Comparing methods with experiment: volume

K2Pd(CN)4 (P21/c). Calculations give 21.31 Å³/atom with HSE06 and 20.31 Å³/atom with r²SCAN. Experiment gives 20.44 Å³/atom (diffraction).

MoSb2S (C2/m). Calculations give 24.39 Å³/atom with r²SCAN. In the lab it is 23.48 Å³/atom (diffraction).

Pr5Co19B6 (P6/mmm). Calculations give 12.59 Å³/atom with r²SCAN and 12.61 Å³/atom with PBE. Experiment gives 12.56 Å³/atom (diffraction).

SrCo2P2 (I4/mmm). Calculations give 15.36 Å³/atom with LDA, 15.92 Å³/atom with vdW-DF-C09, 16.58 Å³/atom with PET-OMat-S (machine-learned potential), 16.52 Å³/atom with CHGNet 0.3.0 (machine-learned potential) and 15.88 Å³/atom with PBEsol. Measurements give 16.71 Å³/atom (diffraction).

BaPd(IO3)4 (P1). Calculations give 18.14 Å³/atom with PBE, 16.9 Å³/atom with r²SCAN, 18.3 Å³/atom with vdW-DF2, 16.23 Å³/atom with rev-vdW-DF2 and 17.49 Å³/atom with HSE06. Measurements give 16.60 Å³/atom (293 K, diffraction).

(C2H6OS)(CH2Cl2) (P-1). Calculations give 11.4 Å³/atom with r2SCAN+rVV10. Measurements give 12.30 Å³/atom (167 K, diffraction).

C8H10Li4O13 (C2221). Calculations give 8.94 Å³/atom with r2SCAN+rVV10. In the lab it is 9.24 Å³/atom (120 K, diffraction).

NaY(CO3)F2 (Pnma). Calculations give 12.56 Å³/atom with r²SCAN. In the lab it is 12.57 Å³/atom (diffraction).